Computed values

In₃Sn₂Te₆ [R3̄m, no. 166] | r2SCAN+rVV10 | energy of formation: -0.4 eV per atom
SrLaHf₂N₄ [R3̄m, no. 166] | DFT (r2SCAN) | energy of formation: -1.7 eV per atom
B₆AsN₄ [P3̄, no. 147] | DFT (r2SCAN) | energy of formation: -0.9 eV per atom
Zr5MnAl3 [P63/mcm] | DFT (r2SCAN) | energy of formation: -0.3 eV per atom
LiSnP [R3m, no. 160] | r2SCAN+rVV10 | energy of formation: -0.4 eV per atom
Ni₂CuGe₃ [Cmmm, no. 65] | DFT (r2SCAN) | energy of formation: 0.0 eV per atom
alpha-Fe₂O₃ | r2SCANh | energy of formation: -1.8 eV per atom [experiment: formation enthalpy = -824.2 kJ/mol (α, 298 K)]
Y₉Co₈Ga₂Al₅ [Pm, no. 6] | DFT (r2SCAN) | energy of formation: -0.3 eV per atom
Ba₁₅PbCu₈W₈O₄₈ [Pm, no. 6] | r2SCAN+U | energy of formation: -2.4 eV per atom
MgCrO₄ [P1̄, no. 2] | DFT (r2SCAN) | energy of formation: -2.2 eV per atom [experiment: MgCrO4 (phase not stated): formation enthalpy = -321.1 kcal/mol (298 K)]
CdAs₂O₆ [P321, no. 150] | r2SCAN+rVV10 | energy of formation: -1.3 eV per atom
Rh3Ir [P63/mmc] | DFT (r2SCAN) | energy of formation: 0.0 eV per atom
ScHfAsP [P6₃/mmc, no. 194] | r2SCAN+rVV10 | energy of formation: -1.5 eV per atom
Ag₈Ru₈O₂₇ [P1̄, no. 2] | DFT (r2SCAN) | energy of formation: -0.6 eV per atom
Co₂TiSi [P4/mmm, no. 123] | DFT (r2SCAN) | energy of formation: -0.4 eV per atom [experiment: Co2TiSi (Fm-3m): formation enthalpy = -245 kJ/mol (give or take 0.018, at 298 K, by direct synthesis calorimetry)]
BiSb4Te2 [P-3m1] | r2SCAN+D4 | energy of formation: -0.1 eV per atom
MgHgO₂ [R3̄m, no. 166] | DFT (r2SCAN) | energy of formation: -1.7 eV per atom
orthorhombic ZrMo₂O₈ | hybrid DFT (HSE06) | energy of formation: -2.4 eV per atom
Sc₂RhGa [Fm3̄m, no. 225] | DFT (r2SCAN) | energy of formation: -0.8 eV per atom
Bi₂SnO₄ [I4/mmm, no. 139] | optB86b-vdW | energy of formation: -1.1 eV per atom
Mg₂RuAl [P4mm, no. 99] | DFT (r2SCAN) | energy of formation: -0.3 eV per atom
ferrotapiolite (FeTa₂O₆) | r2SCAN+U | energy of formation: -2.9 eV per atom
ScCoNi [Imma, no. 74] | DFT (r2SCAN) | energy of formation: -0.4 eV per atom
HfTi2C2Sb2 [R-3m] | DFT (r2SCAN) | energy of formation: -0.8 eV per atom
KGe30MoTe8Se24 [Cm] | r2SCAN+rVV10 | energy of formation: -0.2 eV per atom
C₄N₅S₃ [P2₁/c, no. 14] | r2SCAN+rVV10 | energy of formation: 0.3 eV per atom
CuZn₄S₄Cl [P2₁3, no. 198] | DFT (r2SCAN) | energy of formation: -0.9 eV per atom
BiScO₃ [Pca2₁, no. 29] | DFT (r2SCAN) | energy of formation: -2.5 eV per atom
CsSc6Te6Se3 [P-31m] | r2SCAN+rVV10 | energy of formation: -1.6 eV per atom
CaCN2 [R-3m] | r2SCAN+rVV10 | energy of formation: -1.1 eV per atom [experiment: formation enthalpy = -84 kcal/mol (298 K)]
TiW₃C₄ [R3̄m, no. 166] | DFT (r2SCAN) | energy of formation: -0.3 eV per atom
Pd₅AuSn₂ [Cmmm, no. 65] | DFT (r2SCAN) | energy of formation: -0.4 eV per atom